CuAl8 in I4/mmm was studied in PET-OMat-S (machine-learned potential), where its shear modulus (Hill average) equals 26.76 GPa, its Young's modulus (Hill average) equals 72.14 GPa, its elastic constant C11 equals 116.5 GPa, its elastic constant C12 equals 58.51 GPa, its elastic constant C13 equals 62.21 GPa and its elastic constant C33 equals 111.7 GPa.
Within rev-vdW-DF2, Mo3TiTe8 in C2/m is found to have a volume of 26 Å³/atom.
ZnPt4Ni2Pd2 in Imm2 was studied in PBEsol+DMFT, where its largest lasting moment of a d shell in the paramagnet equals 0.424 μB, its largest instantaneous moment of a d shell equals 1.049 μB and its mass enhancement of the quasiparticles equals 1.562.
CaLa2MnO6 in R-3 was studied in HSE06 hybrid DFT, where its largest spin moment on one atom equals 2.750 μB.
Within HSE06+D3(BJ), ordered WReS2.5Te1.5 in P3m1 (-2% (0001) biaxial strain) is found to have a density of states within about 0.4 eV of the Fermi level of 0.249 states/eV per atom.
GaAl2P3 in P3m1 was studied in r2SCAN meta-GGA, where its energy of formation equals -0.7 eV/atom.
Within DFT (PBEsol), LaMnGe in Pmmn (moments alternating up-down-up-down) is found to have a largest spin moment on one atom of 2.851 μB and an energy relative to the parallel start of -93.34 meV per Mn atom. In the lab, LaMnGe (P4/nmm) shows an ordered moment of 3.58 μB (for Mn, 2 K, neutron powder diffraction).
Within revM06, C4H20B4Cl2N2O6 in P-1 is found to have a calculated band gap of 7.4 eV.
TaWS2Te2 in P3m1 was studied in r2SCAN-L, where its density of states within about 0.4 eV of the Fermi level equals 0.488 states/eV per atom.
K2VFCl4 in P4/mmm was studied in r2SCAN meta-GGA, where its density of states within about 0.2 eV of the Fermi level equals 0.341 states/eV per atom, its spin polarisation near the Fermi level equals 100 % and its largest spin moment on one atom equals 1.874 μB.
SnGe4Pb in P3m1 was studied in SCAN, where its density of states within about 0.2 eV of the Fermi level equals 0.115 states/eV per atom.
Within r2SCAN+rVV10, CrTa4NbGe6 in P2/m is found to have a net moment of 0.2 μB/atom.
Within DFT-LDA, Sn4ZrSTe9 in Cm (remark: doubtful: it includes the strain energy of another functional's geometry) is found to have an energy of formation of -0.3 eV/atom.
GeAs2Te4 in R-3m (-1% (0001) biaxial strain) was studied in r2SCAN+rVV10, where its volume equals 28 Å³/atom.
Within mBEEF, TaPt2S3Se3 in Cm (remark: doubtful: it includes the strain energy of another functional's geometry) is found to have an energy of formation of -0.5 eV/atom.
Within r2SCAN meta-GGA, CaNaAuGeS4 in C2 ((010)-plane biaxial strain: -4.5%, cell clamped out of plane) is found to have a hole mass (harmonic mean over directions) of 0.826 m_e and a mean in-plane stress, positive in tension of -5.584 GPa.
Within r2SCAN meta-GGA, Pd6Ag2B in Fm-3m is found to have a bulk modulus of 159 GPa.
C4F12O5Sb2 in C2/c (at 4 gigapascals) was studied in r2SCAN+D3(BJ) (remark: without LO-TO splitting), where its top optical phonon equals 1665 cm-1.
Within DFT-LDA, Co3RuNi4Si4 in P-1 ((100)-plane biaxial strain: +2%, cell clamped out of plane) is found to have a calculated band gap of 0.0 eV.
Ta3Pd2 in I4/mmm (+3% (100) biaxial strain) was studied in EAM (force field), where its energy relative to the unstrained cell equals 11.49 meV/atom and its mean in-plane stress, positive in tension equals 3.540 GPa.
NiAs-type ScTe (-1% (10-10) biaxial strain) was studied in DFT (PBEsol), where its reflectance at 589 nm equals 28.98 %, its refractive index at 589 nm equals 2.214, its extinction coefficient at 589 nm equals 1.462, its refractive index at 193 nm equals 1.739 and its extinction coefficient at 193 nm equals 2.278.
Within mBEEF, Ru2VCr2N5 in R3m (remark: doubtful) is found to have a net moment of 0.6 μB/atom.
RuCu3Al6 in P3m1 (shear strain of +1.2% between the [1-100] and [0001] directions) was studied in r2SCAN meta-GGA, where its mean distance to the nearest neighbour equals 2.473 Å, its shortest distance from Ru to its first shell of neighbours equals 2.427 Å and its longest distance from Ru to its first shell of neighbours equals 2.845 Å.
TiSTe in P3m1 was studied in r2SCAN+rVV10, where its density of states within about 0.2 eV of the Fermi level equals 0.383 states/eV per atom.